Computed values

[r2SCAN+rVV10] LuCuCdZnTe4 (R3m, #160): magnetic moment per atom = 0.0 μB/atom
[r2SCAN, of the electrons alone, at long wavelengths] WMn2P12 (C2/c): refractive index = 4.447, Δn = 0.116
[PBEsol] Zn4B6O13 (I-43m, #217): bulk elastic modulus = 194 GPa; vs lab value: bulk modulus 196 GPa (from ultrasonic elastic constants)
[r²SCAN] Tl3AsO4 (P6_3, #173): ΔHf = -1.2 eV/atom
[r²SCAN] Sc2PdB3C3Bi (R3, #146), temperature: 300: κL along c at 300 K (r2SCAN-BTE) = 3.17 W/mK
[PBEsol] (11-1)-oriented Fr2SiO3 surface (C2/m, #12): ionization potential = 3.8 eV
[r²SCAN] SiO2 (I-42d), (100) surface (remark: may be polar): surface energy = 3.2 J/m2; vs lab value: SiO2 (amorphous): mean surface energy 0.26 J/m² (296 K, total surface energy, anhydrous, heat of solution)
[PBEsol] LaO (Fm-3m): mean atomic volume = 17 Å³/atom
[r²SCAN] calcium manganese fluoride CaMnF4 (I4_1/a, #88): mass per unit volume = 3.67 g cm⁻³, E_compound − E_competing phases = 19 meV/atom, cohesive energy = 5.02 eV/atom
[r2SCAN with the coupling to phonons] titanium germanide Ti3Ge (Pm-3m, #221): electronic specific heat coefficient γ calculated with r2SCAN = 10.83 mJ/(mol K²)
[r²SCAN] ScMgZr2Tc8 intermetallic (P3m1, #156): magnetic moment per atom = 0.0 μB/atom
[r2SCAN+rVV10] cesium indium antimonide Cs3InSb2 (C2/m, #12): magnetic moment per atom = 0.0 μB/atom
[r²SCAN] (21-30)-oriented hexagonal ZnTe surface (P6_3mc, #186): surface energy = 0.3 J/m2; vs lab value: ZnTe (F-43m): surface energy 0.56 J/m² ((110) face, fracture energy, fracture experiments)
[r2SCANh] NiAs-type VTe: largest atom-resolved magnetic moment = 2.63 μ_B, magnetization = 0.00 T, energy by which FM order is favored over the best competing order = -121 meV per magnetic atom
[r²SCAN] (211)-oriented Tm5As2S4 surface (P2/m, #10): surface energy = 0.7 J/m2
[HSE06] Zn3InNS3 (R3m, #160): minimum vertical separation between the two lowest conduction bands near the CBM (HSE06, up to 5 eV) = 2.68 eV